{"compound": "zinc-blende CdTe", "method": "DFT-PBEsol", "average volume per atom [A^3/atom]": 33.8, "experiment": "volume 34.01 Å³/atom (diffraction)"}